crystal	space group	case	method	result	experiment
Mg2Zn2SeTe3	P3m1	-	r²SCAN	mean electron effective mass 0.15 electron masses	-
TaNbW2Si4C8	Cm	-	LDA	density of states within about 0.4 eV of the Fermi level 0.347 states/eV per atom	-
L12 Ni3Fe	Pm-3m	+3% biaxial strain in the (111) plane	MACE-MPA-0 (machine-learned potential)	volume 11.6 Å³ per atom	unstrained Ni3Fe (Pm-3m): volume 11.14 Å³/atom (diffraction)
LiNbO3-type ZnGeO3	R3c	-	HSE06	calculated smallest direct gap 3.632 eV	-
MgCdGe2As4	P1	-	r²SCAN	calculated band gap 0.67 eV	-
LuSbO4	I41/amd	-	N12	formation energy -2.23 eV per atom	-
BaAg2Al	Cmcm	-	GGA-PBEsol	density 6.308 g/cm³; mean distance to the nearest neighbour 2.810 Å; lattice constant a 4.352 Å; lattice constant b 12.24 Å; lattice constant c 7.514 Å; mean distance from the Ag site to its 4 nearest neighbours 2.688 Å	-
Ta4Rh	I4/m	+3% biaxial strain in the (001) plane	r²SCAN	strain normal to the (001) plane -3.509 %	-
Ti4Pd4Cu4Ga2AlIn	I-42m	-	PET-OMAD-S (machine-learned potential)	volume 14.4 Å³ per atom	-
Ag3Sn	Fm-3m	on the lattice of Pd3Sn	optB88-vdW	density of states within about 0.2 eV of the Fermi level 0.199 states/eV per atom; mean Fermi velocity 13.03 10⁵ m/s	-
Co7Pt	Fm-3m	(001) biaxial strain, ε = +3%	LDA	density of states within about 0.2 eV of the Fermi level 1.247 states/eV per atom; spin polarisation near the Fermi level -68.22 %; largest spin moment on one atom 1.738 μB	-
Mg4SSe2Te	I-42m	-	r²SCAN	bulk modulus 49 GPa	-